Calculated properties

When baddeleyite-type TiO2 [P2_1/c, monoclinic] is calculated with GGA-PBEsol, the volume is 9.6 Å³ per atom. Experiment gives it a volume of 8.68 Å³/atom (diffraction). We ran PBE+D3(BJ) on AgSbO2 [P4mm, tetragonal] and found that its hole mass (harmonic mean over directions) is 0.642 m_e. We ran LDA on ordered GaSb0.5As0.5 [P3m1, trigonal] and found that its calculated band gap is 0.00 eV. Experimentally, GaSb0.5As0.5 (alloy, F-43m) has a band gap of 0.81 eV. We ran LDA on GaAlSb2 [R3m] and found that its volume is 28.3 Å³ per atom. We ran GGA-PBEsol on Cs2SiSe3 [C2/m, monoclinic] (+1.8% shear deformation between [001] and [010]) and found that its calculated band gap is 2.12 eV. We ran r²SCAN on NbWO5 [I4mm] (at 8 GPa) and found that its density of states within about 0.2 eV of the Fermi level is 0.256 states/eV per atom. When Y2Cl3 [C2/m, monoclinic] (biaxially strained by +3.6% in the (001) plane, cell otherwise fixed) is calculated with GGA-PBE, the mean distance to the nearest neighbour is 2.749 Å, the shortest distance from Cl to its first shell of neighbours is 2.711 Å and the longest distance from Cl to its first shell of neighbours is 2.848 Å. When KLaTi2O6 [Fm-3m, cubic] is calculated with GGA-PBEsol, the energy relative to the Amm2 order is 54.71 meV/atom. When NiSi2 [Fm-3m] is calculated with RPBE (remark: without LO-TO splitting), the highest zone-center phonon frequency is 307 cm⁻¹. We ran r²SCAN on NbWSSe3 [P3m1] (+2% biaxial strain in the (0001) plane) and found that its density of states within about 0.2 eV of the Fermi level is 0.489 states/eV per atom. We ran GGA-PBEsol on NiAs-type CoAs and found that its volume is 13.3 Å³ per atom. Measurements on CoAs (Cmcm) find a volume of 13.43 Å³/atom (diffraction). We ran GGA-PBE on Ge2SbGaTe5 [P3m1, trigonal] ((0001)-plane biaxial strain: -0.8%) and found that its density of states within about 0.2 eV of the Fermi level is 0.303 states/eV per atom. We ran GGA-PBEsol on a two-dimensional structure of ordered NbSe0.5Te1.5 and found that its density of states within about 0.2 eV of the Fermi level is 0.913 states/eV per atom. When CdBi2O6 [C2/m, monoclinic] is calculated with r²SCAN (remark: doubtful: the gap is so narrow that the bands may be crossed or inverted), the calculated smallest direct gap is 0.226 eV. When Si2CGe [Pm, monoclinic] (+1.6% [001] uniaxial strain) is calculated with GFN1-xTB (tight binding), the calculated band gap is 0.00 eV. When a sheet of GaSe (+2% biaxial strain in its plane) is calculated with r²SCAN, the lowest optical phonon at the zone centre (negative if imaginary) is 56.06 cm⁻¹. We ran PET-MAD-S 1.6 (machine-learned potential) on ordered Si0.5Ge0.3Sn0.2 [R3m, rhombohedral] and found that its volume is 23.7 Å³ per atom. We ran GLLB-SC on Sn3SiS4Se4 [P-3m1, trigonal] and found that its mean electron effective mass is 0.44 electron masses. When InGaAlP3 [Cm, monoclinic] (at p = 1 GPa) is calculated with PBEsol+D3(BJ), the hole mass (harmonic mean over directions) is 0.266 m_e. When InGa2SbBi2 [P3m1, trigonal] ((0001)-plane biaxial strain: +0.75%) is calculated with r²SCAN, the density of states within about 0.2 eV of the Fermi level is 0.053 states/eV per atom, the energy relative to the unstrained cell is 0.930 meV/atom and the mean in-plane stress, positive in tension is 0.667 GPa. When wurtzite AlN [P63mc] (-2% biaxial strain in the (0001) plane) is calculated with GGA-PBE, the lattice constant a is 3.069 Å, the lattice constant c is 5.077 Å, the density is 3.286 g/cm³, the mean distance to the nearest neighbour is 1.881 Å, the shortest distance from N to its first shell of neighbours is 1.881 Å and the longest distance from N to its first shell of neighbours is 1.909 Å. Measurements on unstrained AlN (P63mc) find a density of 3.3 g/cm³ (ceramic, 99% purity). Measurements on unstrained AlN (wurtzite, P63mc) find a = 3.112, c = 4.982 Å. When Pt2Si [P-62m] (+2.4% uniaxial strain along [0001]) is calculated with r2SCAN+rVV10, the volume is 14.6 Å³ per atom. In the lab, unstrained Pt2Si (I4/mmm) shows a volume of 15.49 Å³/atom (diffraction). We ran GGA-PBEsol on Cd2Sn6SSe5Te2 [Pm, monoclinic] (in the unit cell of Sn6Ge2SSe5Te2) and found that its calculated band gap is 0.00 eV. When ordered GaTe0.25Se0.75 [P3m1, trigonal] (+0.5% [0001] uniaxial strain) is calculated with PBE+D3(BJ), the volume is 25.8 Å³ per atom.